Computed values

Crystal, Symmetry, System, Theory, Remark, Result, expt.
Ag2CdGeTe4, "I-42m, No. 121", -, MACE-MPA-0 (machine-learned potential), -, bulk modulus 34 GPa, -
alpha-AlF3, "R-3c, No. 167", -, MS2, -, computed band gap 8.63 eV, band gap 11.0 eV (approximate value)
W2Ta, "Cmcm, No. 63", -, HSE06 hybrid DFT, without LO-TO splitting, top optical phonon 216 cm⁻¹, -
Be2ZnCdSe4, "Pc, No. 7", -, r2SCAN meta-GGA, -, mean electronic relative permittivity 6.025; long-wavelength refractive index (mean over directions) 2.454, -
Ti3RuCN3, "P4mm, No. 99", on the lattice of Ti3NbCN3, DFT (PBEsol), -, computed band gap 0.00 eV, -
TaCoRh, "C2/m, No. 12", -0.5% biaxial strain in the (001) plane, BEEF-vdW, -, volume 14.1 Å³ per atom, -
Mo3WN2, "Pmm2, No. 25", "+2% uniaxial strain along [001], other dimensions held", PET-OMat-S (machine-learned potential), -, lowest optical phonon at the zone centre (negative if imaginary) 116.6 cm⁻¹, -
tetragonal SrTiO3, -, -, N12, -, computed smallest direct gap 1.868 eV, "band gap 3.2 eV (single crystal, 4.2 K, spectroscopic ellipsometry)"
CaYSeS, "R3m, No. 160", -, optPBE-vdW, -, density of states within about 0.2 eV of the Fermi level 0.373 states/eV per atom; mean Fermi velocity 5.874 10⁵ m/s, -
Cr2MoVN4, "P3m1, No. 156", -, DFT-LDA, -, volume 8.4 Å³ per atom, -
Rb2SrOsO6, Fm-3m, -, DFT (PBEsol), -, bulk modulus 79 GPa, -
GeBiO2I, "I4mm, No. 107", -, DFT (PBEsol), -, volume 19.7 Å³ per atom, -